Computed values

[r2SCAN] HfPtAl (space group P-62m, #189): ΔE_f = -1.12 eV atom⁻¹
[r2SCAN] YMn2Si2 (space group I4/mmm, #139): net magnetization after relaxing the spin orientations = 0.00 T, energy of the FM state above the lowest magnetic order (collinear or noncollinear) = 146 meV per magnetic atom
[r2SCAN] MgMn2O4 (space group I41/amd): magnetization M = 0.00 μB per atom; vs lab value: MgMn2O4 (phase not stated): saturation moment per atom 0.029 μB (4.2 K, approximate)
[r2SCAN] Na2MnTiS4 (space group P2/m), (111) surface: surface energy = 0.33 J m⁻²
[r2SCAN] Cs3SiF7 (space group P4/mbm): ΔE_f = -3.33 eV atom⁻¹
[r2SCAN] TiIn (space group P4/mmm), (100) surface: workfunction = 3.65 eV
[G0W0 with spin-orbit coupling] strontium pyrotantalate (space group P2_1/c, #14): calculated energy gap = 5.15 eV; vs lab value: Sr2Ta2O7 (Cmcm): band gap 4.6 eV
[derived from DFT (r2SCAN)] Li6Sn2O7 (space group P-1): E_g (r2SCAN starting point of G0W0) = 3.57 eV
[PBEsol] PZT 40/60 (space group Pmm2, #25): magnetization M = 0.00 μB per atom
[the RPA on formation and cohesion (on r2SCAN's orbitals)] Mg2Pt3O8 (space group R-3m, #166): cohesive energy in the random-phase approximation = 4.31 eV atom⁻¹, formation energy E_f at the RPA level = -1.302 eV atom⁻¹
[r2SCAN] HfTa3N6 (space group P21/m): mean atomic volume = 10.9 Å³/atom
[r2SCAN] Ti6InSb (space group Pm-3): mean atomic volume = 18.2 Å³/atom
[r2SCAN] BaCa2MgSi2O8 (01-12) surface (space group P-3, #147): surface energy = 1.14 J m⁻²
[r2SCAN with spin-orbit coupling in second variation] MnPd5 (space group Cmmm): orbital magnetic moment of the most magnetic atom (r2SCAN) = 0.006 μ_B
[HSE06] Sc2TiO5 (space group Cmcm): calculated energy gap = 4.92 eV
[r2SCAN] PrCuGe2 (space group Cmcm), (111) surface: surface energy = 0.96 J m⁻²
[G₀W₀@r2SCAN (with r2SCAN's spin-orbit coupling added)] Cd5Te4Se (space group P3m1, #156): calculated direct bandgap E_g,dir (G0W0 with SOC) = 1.10 eV, calculated offset of the smallest direct gap above the band gap in G0W0 with SOC = 0.00 eV
[r2SCAN] Ba2Mg3H10 (space group C2/m, #12): mean ΔE for complete H2 loss = 1.32 eV per molecule, total releasable H2 content by weight = 2.82 %
[r2SCAN+rVV10] Tl3S2 (space group P21/m): mean atomic volume = 28.6 Å³/atom
[r2SCAN+rVV10] SbClOF8 (space group Pna21): magnetization M = 0.00 μB per atom
[r2SCAN] (N2H6)(AsF3)F2 (space group Pnn2): ΔE_f = -1.27 eV atom⁻¹
[r2SCAN] NaAlSiO4 (space group P2_1/m, #11): mean atomic volume = 10.4 Å³/atom; vs lab value: NaAlSiO4 (P32): volume 13.44 Å³/atom (300 K, diffraction)
[r2SCAN+rVV10] C4H6O2S2 (space group P-1, #2): D_calc = 1.73 g/cm³, E_hull (compound itself excluded from the hull) = 134 meV/atom, energy of cohesion = 4.41 eV atom⁻¹
[r2SCAN] Zr4TaAl3 (0 0 1) surface (space group I4/mcm, #140): surface energy = 2.00 J m⁻²